Computed values

Co6FePt in Fm-3m, no. 225 / EAM (force field) / average volume per atom: 11.4 Å3/atom
AuPd in Pm-3m, no. 221 / EAM (force field) / average volume per atom: 16.1 Å3/atom
Cl3Cs2F3Ga2 in R3m, no. 160 / DFT-PBEsol / average volume per atom: 23.2 Å3/atom
Hf2CSi in Pmn21 / DFT-PBEsol / average volume per atom: 15.4 Å3/atom
Ag3Cu in Pm-3m, no. 221 / DFT-PBEsol / average volume per atom: 15.4 Å3/atom
CrNi3 in P-6m2, no. 187 / DFT-PBEsol / average volume per atom: 10.5 Å3/atom
InO8ScTa2 in P2, no. 3 / DFT-PBE / average volume per atom: 12.2 Å3/atom
CdBe4Se5 in I-4m2 / MACE-MPA-0+D3(BJ) (machine-learned potential) / average volume per atom: 18.9 Å3/atom
nordenskiöldine (B2CaO6Sn) / SevenNet-0 (machine-learned potential) / average volume per atom: 11.4 Å3/atom; vs observed: volume = 10.96 Å³/atom (diffraction)
AlBN2 in Pmc21, no. 26 / DFT-PBE / average volume per atom: 8.2 Å3/atom
Co2Sn2Th in P4/nmm, no. 129 / DFT-PBEsol / average volume per atom: 19.0 Å3/atom
B1 sodium hydride / PW91 / average volume per atom: 14.1 Å3/atom; vs observed: volume = 14.53 Å³/atom (diffraction)
AgIn in P-6m2, no. 187 / PET-MAD-S 1.6 (machine-learned potential) / average volume per atom: 20.7 Å3/atom
ferroelectric LiNbO3 in R3c / DFT-PBE / average volume per atom: 10.9 Å3/atom; vs observed: volume = 10.62 Å³/atom (293 K, diffraction)
NiFe in P4/mmm / EAM (force field) / average volume per atom: 11.3 Å3/atom
CdI2-type platinum diselenide / PBE+D3(BJ) / average volume per atom: 19.7 Å3/atom; vs observed: volume = 20.18 Å³/atom (diffraction)
BiGa2Sb in R3m, no. 160 / DFT-PBE / average volume per atom: 31.7 Å3/atom
AlGa2P3 in Cmc21 / GFN1-xTB (tight binding) / average volume per atom: 22.1 Å3/atom
SiC in C2/m / DFT-r2SCAN / average volume per atom: 10.8 Å3/atom; vs observed: SiC (R3m): volume = 10.36 Å³/atom (diffraction)
ordered Al0.25Ga0.75As in Cm, no. 8 / PBEsol+D3 / average volume per atom: 22.8 Å3/atom
FeNbZn2 in P4/mmm, no. 123 / DFT-PBEsol / average volume per atom: 13.9 Å3/atom
Ge4HfNb in F222, no. 22 / PET-OMat-S (machine-learned potential) / average volume per atom: 17.2 Å3/atom
SnGe in F-43m / PET-OMat-S (machine-learned potential) / average volume per atom: 30.0 Å3/atom
zincblende gallium arsenide / PET-MAD-S 1.6 (machine-learned potential) / average volume per atom: 22.8 Å3/atom; vs observed: volume = 22.59 Å³/atom (diffraction)
niobium tetratelluride in P4/mcc, no. 124 / DFT-r2SCAN / average volume per atom: 30.0 Å3/atom; vs observed: volume = 28.88 Å³/atom (diffraction)
GeS3SeSn in P1, no. 1 / r2SCAN+D3(BJ) / average volume per atom: 26.3 Å3/atom
Mn2P2S3Te3 in Cm, no. 8 / rev-vdW-DF2 / average volume per atom: 23.7 Å3/atom
MgAu2SiS4 in Pmn21 / PBE+D3(BJ) / average volume per atom: 20.8 Å3/atom
AlMg in Pmma, no. 51 / DFT-PBEsol / average volume per atom: 18.9 Å3/atom
tantalum in Im-3m, no. 229 / DFT-PBE / average volume per atom: 18.3 Å3/atom; vs observed: volume = 18.01 Å³/atom (diffraction)
tantala in Cmmm, no. 65 / DFT-PBE / average volume per atom: 14.1 Å3/atom; vs observed: Ta2O5 (Pmmm): volume = 12.73 Å³/atom (diffraction)
MnSiY in P4/nmm, no. 129 / DFT-PBEsol / average volume per atom: 17.7 Å3/atom